Calculated properties

We ran hybrid DFT (HSE06) on PdCs2S (space group No. 63) and found that its E_form is -0.8 eV/atom.

When ZrO4Se (space group No. 62) is calculated with r²SCAN+rVV10, the E_form is -2.3 eV/atom.

When Li3Pd2H3 (space group I4/mmm) (no spin) is calculated with DFT (r2SCAN), the E_form is -0.4 eV/atom.

When MoVBiO7 (space group No. 2) is calculated with r²SCAN+rVV10, the E_form is -2.1 eV/atom.

When yttrium aluminum garnet (Al5Y3O12) is calculated with DFT (r2SCAN), the E_form is -3.6 eV/atom. Measurements on it find a formation enthalpy of -7177 kJ/mol, or -3.719 eV/atom (298 K, calorimetry).

We ran DFT (r2SCAN) on Pd15La4Na (space group No. 166) and found that its E_form is -0.7 eV/atom.

We ran DFT (r2SCAN) on TiTa2O7 (space group C2/c) and found that its E_form is -3.1 eV/atom.

When Hf4C3O (space group No. 221) is calculated with DFT (PBEsol), the E_form is -1.4 eV/atom.

We ran r²SCAN+rVV10 on CsSi9P3 (space group No. 59) and found that its E_form is -0.2 eV/atom.

We ran DFT (PBEsol) on rhombohedral perovskite AlLaO3 and found that its E_form is -3.4 eV/atom. As measured, AlLaO3 (R-3c) has a formation enthalpy of -1801.6 kJ/mol, or -3.7345 eV/atom (perovskite, 298 K).

We ran DFT (r2SCAN) on Ni2Sc3Si2I (space group No. 194) and found that its E_form is -0.9 eV/atom.

We ran DFT (r2SCAN) on Zr7Y2O2N8 (space group No. 166) and found that its E_form is -2.1 eV/atom.

When Hf12C8Sb8Te (space group No. 166) is calculated with DFT (r2SCAN), the E_form is -0.7 eV/atom.

When RuNi2Ta (space group No. 123) is calculated with DFT (r2SCAN), the E_form is -0.3 eV/atom.

We ran r²SCAN+rVV10 on B5C6N5 (space group No. 187) and found that its E_form is -0.9 eV/atom.

When TaTi4RbO2N4 (space group No. 194) is calculated with r²SCAN+rVV10, the E_form is -2.1 eV/atom.